Computed values

Within GW (G0W0@r²SCAN), Cd2Zn4S5Te (P3) (at the lattice parameters of Mg2Zn4S5Te) is found to have a theoretical smallest direct gap of 2.974 eV. orthorhombic KCNS was studied in r²SCAN, where its theoretical smallest direct gap equals 4.536 eV. Ga2Al3Sb5 (Cm) was studied in HSE, where its theoretical smallest direct gap equals 1.540 eV. α-CO (at p = 0.5 GPa) was studied in DD-RSH-CAM, where its theoretical smallest direct gap equals 12.51 eV. Ba2Ca2SbBiS (I4mm) was studied in HSE, where its theoretical smallest direct gap equals 1.077 eV. C10H10Au2Cl2N2O2 (P-1) was studied in PBEsol+D3(BJ), where its theoretical smallest direct gap equals 2.126 eV. Measurements on GaP0.5As0.5 (alloy, F-43m) find a smallest direct gap of 2.04 eV (polycrystal, 1e+17 carriers per cm³, 300 K, electroreflectance). CuAu-ordered Ga2PAs (P-4m2) (+2% biaxial strain in the (001) plane, other dimensions held) was studied in GW (G0W0@PBE), where its theoretical smallest direct gap equals 1.256 eV. Measurements on Mg3N2 (Ia-3) find a band gap of 2.8 eV. Mg3N2 (P-3m1) was studied in r²SCANh, where its theoretical smallest direct gap equals 2.977 eV. Within r²SCAN+D4, KGaOS (Pmm2) is found to have a theoretical smallest direct gap of 0.559 eV. Within r²SCANh+SOC, GeH2F2 (C2/m) is found to have a theoretical smallest direct gap of 4.756 eV. Within HSE, LuAlB2O6 (R-3) (biaxial ε∥ = +0.8%, (0001) plane) is found to have a theoretical smallest direct gap of 7.828 eV, a median energy of the optical transitions of 14.01 eV, an energy relative to the unstrained cell of 1.475 meV/atom and a mean in-plane stress, positive in tension of 3.423 GPa. Experiment gives TiO2 (anatase, I41/amd) a smallest direct gap of 3.5 eV. Within DD-r²SCANH, ramsdellite-type TiO2 is found to have a theoretical smallest direct gap of 4.636 eV. In the lab, CuInTe2 (I-42d) shows a band gap of 0.95 eV (chalcopyrite, 298 K). CuInTe2 (I-42d) was studied in r²SCAN, where its theoretical smallest direct gap equals 0.429 eV. Within SCC-DFTB+LJ (tight binding), C16H11N3 (P-1) (at p = 1 GPa) is found to have a theoretical smallest direct gap of 2.332 eV. Within evGW0@r²SCAN, CuAuAl2Se4 (I-4) (at p = 2 GPa) is found to have a theoretical smallest direct gap of 1.727 eV. Within DSH, AlInCr2O8 (P-3m1) (at the lattice parameters of ScInCr2O8) is found to have a theoretical smallest direct gap of 3.517 eV. C6H4Br2O2Te (Pc) was studied in DSH, where its theoretical smallest direct gap equals 4.560 eV. Within GW (G0W0@PBE), MgZrO3 (P4mm) is found to have a theoretical smallest direct gap of 3.812 eV. Within revPBE0, SrLi2Se2 (I41/amd) is found to have a theoretical smallest direct gap of 4.084 eV. HfSn3S7Se (R3m) was studied in ωB97X, where its theoretical smallest direct gap equals 5.912 eV. GaB2NP2 (P3m1) was studied in HSE, where its theoretical smallest direct gap equals 1.945 eV, its hole mass (harmonic mean over directions) equals 0.362 m_e, its shear modulus (Hill average) equals 141.9 GPa, its Young's modulus (Hill average) equals 334.7 GPa, its elastic constant C11 equals 388.6 GPa and its elastic constant C12 equals 70.66 GPa. Within HSE06+D3, GeH4 (I-43m) is found to have a theoretical smallest direct gap of 7.598 eV and a median energy of the optical transitions of 9.676 eV. Within rMS-RPBEl, MgCd2HgS4 (I-42m) is found to have a theoretical smallest direct gap of 1.500 eV. Within HSE06+D3(BJ), C16H6F4N2O2 (P21/c) (at 2 GPa) is found to have a theoretical smallest direct gap of 1.700 eV.